Calculated properties

6H-cadmium iodide (space group P3m1, trigonal) by PBE+D3(BJ) -> volume per atom 35.4 Å³ per atom [measured: CdI2 (R-3m): volume = 35.47 Å³/atom (diffraction)]
hcp titanium, (0001)-oriented surface, d$_{slab}$ = 9.3 Å by GGA-PBEsol -> DOS near E$_{F}$ (about ±0.2 eV) 1.735 states/eV per atom
tetragonal La$_{2}$ScTiO$_{6}$ (space group I4/m, tetragonal) by MACE-MPA-0 (machine-learned potential) -> formation energy -3.50 eV/atom
rhombohedral Al$_{4}$P$_{3}$Sb (space group R3m, rhombohedral), substitutional Ge on the P site (site 1 of 3), 1 in every 12 substituted by r²SCAN (remark: doubtful: the moment doesn't fit the electron count, so bands are partly filled on this k-mesh) -> net magnetic moment of the simulation cell (spin only) 0.541 μ_B, largest local magnetic moment (spin contribution) 0.058 μ_B
GaSb (gallium antimonide), substitutional Sn on the Ga site, 12.5% Sn doping by GGA-PBE -> lattice parameter a 6.309 angstrom, mean dopant–neighbour distance over the 4 closest atoms 2.871 angstrom, volumetric strain based on volume per atom 4.596 %
trigonal Mg$_{4}$GeSiO$_{8}$ (space group P3m1, trigonal), neutral vacancy on the O sublattice (site 3 of 4), supercell of 28 atoms by GGA-PBEsol -> theoretical widest gap in the density of states around E$_{F}$ 3.240 eV, theoretical HOMO-LUMO gap 3.240 eV
MgTe (space group Fm-3m) by r²SCAN -> volume per atom 26.3 Å³ per atom [measured: MgTe (P63mc): volume = 33.00 Å³/atom (diffraction)]
Ta2NbCN2 (space group P1) by GGA-PBE -> lattice parameter a 2.935 angstrom, b lattice parameter 5.223 angstrom, cell length c 5.300 angstrom
monoclinic CoNiAl$_{2}$ (space group P2$_{1}$, monoclinic), (001)-oriented surface, d$_{slab}$ = 9.1 Å by r²SCAN (remark: doubtful: it includes the strain energy of another functional's geometry) -> surface energy γ 2.71 J/m^2
orthorhombic Ti$_{2}$ZnSi (space group Pmmm, orthorhombic) by PET-MAD-S 1.6 (machine-learned potential) -> formation energy -0.46 eV/atom
monoclinic Sc$_{2}$InAlN$_{4}$ (space group Cm, monoclinic), neutral antisite Sc on the Al sublattice, supercell of 32 atoms by PBEsol0 -> theoretical widest gap in the density of states around E$_{F}$ 3.020 eV, theoretical HOMO-LUMO gap 3.020 eV
orthorhombic Nb$_{3}$CN$_{2}$ (space group Immm, orthorhombic), (010)-oriented surface, d$_{slab}$ = 8.8 Å by GGA-PBEsol (remark: doubtful: it includes the strain energy of another functional's geometry) -> surface energy γ 1.49 J/m^2
Fe2Si (space group I4/mmm), (001) surface, 8.8 Å film by LDA -> net spin moment 1.01 μ_B/atom
MoSTe (space group P63mc), sheet, 2 layers by PBE+D3(BJ) -> cleaving energy 0.80 J/m^2
monoclinic TaAs$_{2}$ (tantalum diarsenide) (space group C2/m, monoclinic), (100)-oriented surface, d$_{slab}$ = 8.1 Å by r²SCAN (remark: doubtful: it includes the strain energy of another functional's geometry) -> surface energy γ 1.56 J/m^2
rhombohedral In$_{4}$AlGa$_{3}$O$_{12}$ (space group R3, rhombohedral) by r²SCAN (remark: doubtful: it includes the strain energy of another functional's geometry) -> formation energy -2.07 eV/atom